Calculated properties

Crystal  Space group  Functional  V/N [Å³/atom]  measured
monoclinic PdSiSe3  C2/m, No. 12  r²SCAN+rVV10  23.9  -
monoclinic VP2  C2/m, No. 12  DFT (r2SCAN)  13.6  -
CaCl2-type CaBr2  Pnnm, No. 58  r²SCAN+rVV10  32.1  volume 32.74 Å³/atom (diffraction)
orthorhombic MoP2  Cmc21, No. 36  DFT (r2SCAN)  14.8  -
BaRu2P2  I4/mmm  DFT (r2SCAN)  19.9  -
triclinic Mn2VS4  P-1, No. 2  DFT (r2SCAN)  17.5  -
monoclinic CrRh2Te4  C2/m, No. 12  DFT (r2SCAN)  23.4  -
rhombohedral NaSmS2  R-3m, No. 166  DFT (r2SCAN)  23.7  -
trigonal KCaBe2(BO3)2F  P-31c, No. 163  DFT (r2SCAN)  10.8  volume 10.73 Å³/atom (293 K, diffraction)
monoclinic CaLaMnNbO6  Pc, No. 7  r²SCAN+U  12.8  -
hexagonal MoN  P63/mmc, No. 194  DFT (r2SCAN)  10.0  MoN (P63mc): volume 10.01 Å³/atom (diffraction)
NbFeRuAl  F-43m  DFT (r2SCAN)  13.7  -
tetragonal GdBi2O4Cl  P4/mmm, No. 123  DFT (r2SCAN)  17.0  volume 16.75 Å³/atom (diffraction)
orthorhombic Ca2VO4Cl  Pbcm, No. 57  DFT (r2SCAN)  15.5  volume 15.56 Å³/atom (diffraction)
monoclinic Ba2Mg2As3  C2/m, No. 12  r²SCAN+rVV10  28.4  -
orthorhombic Li2S2O7  Pnma, No. 62  DFT (r2SCAN)  11.9  -
spinel ZnSc2Se4  -  DFT (r2SCAN)  23.8  -
BaSc2(SeO3)4  P-1  DFT (r2SCAN)  15.9  -
orthorhombic TbCuB5O10  Ibam, No. 72  DFT (r2SCAN)  9.9  TbCuB5O10 (Iba2): volume 9.91 Å³/atom (diffraction)
rhombohedral Ni2FePdO6  R3, No. 146  r²SCAN+U  10.0  -
tetragonal Ca2SiB2O7  P-421m, No. 113  DFT (r2SCAN)  10.1  volume 10.19 Å³/atom (diffraction)
Yb2O2(CN2)  P-3m1  DFT (r2SCAN)  13.2  -
Li2Si2O5  Ccc2  DFT (r2SCAN)  11.3  volume 11.23 Å³/atom (293 K, diffraction)
monoclinic ZrS2I2  C2/m, No. 12  r²SCAN+rVV10  31.5  -